{"compound": "rock-salt titanium nitride", "space_group": "Fm-3m", "method": "LDA", "mean atomic volume [Å3/atom]": 9, "experiment": "volume = 9.51 Å³/atom (diffraction)"}
{"compound": "rock-salt magnesium sulfide", "method": "PBE", "mean atomic volume [Å3/atom]": 18, "experiment": "volume = 17.61 Å³/atom (diffraction)"}
{"compound": "NiLa₂SiO₆", "space_group": "P4/mmm", "system": "under 6 GPa", "method": "PBEsol", "mean atomic volume [Å3/atom]": 10}
{"compound": "LaNi2P2", "space_group": "I4/mmm", "method": "PBE", "mean atomic volume [Å3/atom]": 16, "experiment": "volume = 15.47 Å³/atom (diffraction)"}
{"compound": "NbTi₆N₇", "space_group": "R-3m", "system": "under 6 GPa", "method": "GFN1-xTB (tight binding)", "mean atomic volume [Å3/atom]": 8}
{"compound": "Hf₃CN₂", "space_group": "P6₃22", "system": "+0.8% biaxial strain parallel to (0001)", "method": "PBEsol", "mean atomic volume [Å3/atom]": 12}
{"compound": "Al₂BiLaO₆", "space_group": "P4/mmm", "method": "SevenNet-0 (machine-learned potential)", "mean atomic volume [Å3/atom]": 11}
{"compound": "B2 cobalt aluminide", "system": "under 20 GPa", "method": "PBE", "mean atomic volume [Å3/atom]": 11}
{"compound": "Zn5S4Se", "space_group": "R3m", "system": "+0.5% uniaxial strain along [1-100]", "method": "PET-OMat-S (machine-learned potential)", "mean atomic volume [Å3/atom]": 21}
{"compound": "MgAu₃", "space_group": "Pm-3m", "method": "PBEsol", "mean atomic volume [Å3/atom]": 17, "experiment": "MgAu3 (Cmcm): volume = 16.92 Å³/atom (diffraction)"}
{"compound": "W₃Nb₂", "space_group": "I4/mmm", "method": "r2SCAN", "mean atomic volume [Å3/atom]": 17}
{"compound": "L10 FeNi", "method": "EAM (force field)", "mean atomic volume [Å3/atom]": 10, "experiment": "volume = 11.49 Å³/atom (diffraction)"}
{"compound": "Ir₂CuMnLaAs₁₂", "space_group": "P-1", "method": "SevenNet-0 (machine-learned potential)", "mean atomic volume [Å3/atom]": 19}
{"compound": "bcc tantalum", "method": "LDA", "mean atomic volume [Å3/atom]": 17, "experiment": "volume = 18.06 Å³/atom (diffraction)"}
{"compound": "spinel manganese dioxide", "system": "-1.5% biaxial strain parallel to (001)", "method": "PBEsol", "mean atomic volume [Å3/atom]": 11, "experiment": "unstrained MnO2 (P42/mnm): volume = 9.25 Å³/atom (diffraction)"}
{"compound": "GeSi₅N₈", "space_group": "R-3m", "system": "under 3 GPa", "method": "PET-OMAD-S (machine-learned potential)", "mean atomic volume [Å3/atom]": 8}
{"compound": "Hf₅SiN₈", "space_group": "R-3m", "method": "PBE", "mean atomic volume [Å3/atom]": 13}
{"compound": "Ga₂InAs₃", "space_group": "Imm2", "system": "uniaxially strained by +1.5% along [001]", "method": "SevenNet-0 (machine-learned potential)", "mean atomic volume [Å3/atom]": 26}
{"compound": "GaV₃Ta₃Ge", "space_group": "R3", "system": "-1.5% biaxial strain parallel to (10-10)", "method": "PBEsol", "mean atomic volume [Å3/atom]": 15}
{"compound": "W3P", "space_group": "I-42m", "method": "r2SCAN", "mean atomic volume [Å3/atom]": 15}
{"compound": "hcp iridium", "space_group": "P6₃/mmc", "method": "PBE", "mean atomic volume [Å3/atom]": 15, "experiment": "Ir (Fm-3m): volume = 14.15 Å³/atom (diffraction)"}
{"compound": "Rb5PF2", "space_group": "P4/mmm", "method": "PBEsol", "mean atomic volume [Å3/atom]": 38}
{"compound": "InAlCdTe₄", "space_group": "I-4", "method": "PBE", "mean atomic volume [Å3/atom]": 35}
{"compound": "In3GaP2As2", "space_group": "Cm", "system": "+0.5% uniaxial strain along [010]", "method": "r2SCAN", "mean atomic volume [Å3/atom]": 26}
{"compound": "Zr₂Hf₅C₇", "space_group": "C2/m", "system": "-3% biaxial strain parallel to (100)", "method": "PBEsol", "mean atomic volume [Å3/atom]": 12}
{"compound": "InAlO3", "space_group": "R3c", "system": "+1.5% biaxial strain in the (0001) plane", "method": "SevenNet-l3i5 (machine-learned potential)", "mean atomic volume [Å3/atom]": 11}
{"compound": "ZnSiCl6", "space_group": "R-3", "method": "PET-MAD-S 1.6 (machine-learned potential)", "mean atomic volume [Å3/atom]": 20}
{"compound": "silver arsenide (Ag₃As)", "space_group": "Pmm2", "system": "+1% biaxial strain parallel to (001)", "method": "r2SCAN", "mean atomic volume [Å3/atom]": 18}
{"compound": "Al2PbSnO6", "space_group": "P4/mmm", "method": "SevenNet-l3i5 (machine-learned potential)", "mean atomic volume [Å3/atom]": 14}
{"compound": "α-gallium phosphate", "method": "PBE", "mean atomic volume [Å3/atom]": 14, "experiment": "volume = 12.74 Å³/atom (293 K, diffraction)"}
{"compound": "corundum-type titanium(III) oxide", "space_group": "R-3c", "method": "MACE-MPA-0 (machine-learned potential)", "mean atomic volume [Å3/atom]": 11, "experiment": "volume = 10.44 Å³/atom (diffraction)"}
{"compound": "In5N2Sb3", "space_group": "R3m", "method": "PBEsol", "mean atomic volume [Å3/atom]": 26}